AgGa₃P₂Se₂ (space group P4̄m2)
functional: vdW-DF3-opt1
conduction-band effective mass: 0.06 mₑ

ordered Ga₀.₂₅Al₀.₇₅P₀.₂₅As₀.₇₅ (space group Cm), ε_biax = -1% in the (010) plane
functional: r²SCAN
maximum first-shell P–neighbour separation r_max: 2.395 angstrom
ε⊥ (normal to the (010) plane): 0.593 %

Co2NbSi2 (space group I4/mmm), +0.8% biaxial strain in the (100) plane
functional: HSE
remark: without LO-TO splitting
highest-frequency Γ mode without LO–TO splitting: 548 cm-1

Co2Al2SiGe (space group Imma)
functional: r²SCAN+rVV10
remark: doubtful: the cells may be in different spin or electronic states, so their differences needn't come from the stated change
energy of mixing ΔE_mix (reference states: CoAlGe and CoAlSi, both in space group P4/nmm): -6.055 meV/atom

cesium hexachloroplutonate(IV) (space group P3̄m1), ε_biax = +0.8% in the (112̄0) plane
functional: PBE0
maximum spin magnetic moment on a single atom: 4.239 μB

BiIn₂S₂Sb (space group Cm)
functional: vdW-DF3-opt1
mean atomic volume: 28.7 Å³ per atom

BiClS₂Sr (space group C2/m), fixed CaBiS₂Cl cell
functional: DD-RSH-CAM+SOC
calculated direct band gap: 2.955 eV

chalcostibite copper antimony disulphide, -1% [001] uniaxial strain
functional: r²SCAN
unit-cell edge length a: 6.092 angstrom
lattice constant b: 3.804 angstrom
unit-cell parameter c: 14.41 angstrom
theoretical density: 4.960 g/cm^3
average nearest-neighbor distance ⟨dNN⟩: 2.328 angstrom
shortest center-to-vertex distance in the Sb coordination polyhedron: 2.442 angstrom
experimental value: CuSbS2 (Pnma): a = 6.016, b = 3.797, c = 14.499 Å (powder XRD, on the paper's own axes); unstrained CuSbS2 (chalcostibite, Pnma): density = 4.95 g/cm³

Ge2STe (space group I-42d)
functional: r²SCAN
lowest q = 0 optical phonon frequency ν_opt (minus sign if imaginary): -100.5 cm-1

AlAs₄Sb₃ (space group P3m1)
functional: GGA-PBEsol
mean atomic volume: 30.4 Å³ per atom

Ca₂OPo (space group P4/nmm)
functional: r²SCAN
theoretical density: 5.305 g/cm^3
average nearest-neighbor distance ⟨dNN⟩: 2.519 angstrom
unit-cell edge length a: 4.562 angstrom
unit-cell parameter c: 9.177 angstrom
mean radius of the first coordination shell around the calcium site: 2.352 angstrom

CsCl-type RhIn (space group Pm-3m), +1.6% biaxial strain in the (110) plane
functional: HISS
mean atomic volume: 16.4 Å³ per atom
experimental value: unstrained RhIn (Pm-3m): volume = 16.32 Å³/atom (diffraction)

Al₃Co₂Ni (space group C2/m), -4.5% biaxial strain in (001), no Poisson relaxation
functional: HSE
calculated bandgap: 0.00 eV

Ta3MoGa2C2 (space group P3m1)
functional: DFT-LDA
average DOS within approximately ±0.2 eV of the Fermi level: 0.424 states/eV per atom

Ti3VC2N2 (space group P4mm)
functional: optB86b-vdW
calculated bandgap: 0.00 eV

RaCd2Sb2 (space group P-3m1), at 4 GPa
functional: GGA-PBEsol
lowest q = 0 optical phonon frequency ν_opt (minus sign if imaginary): 41.28 cm-1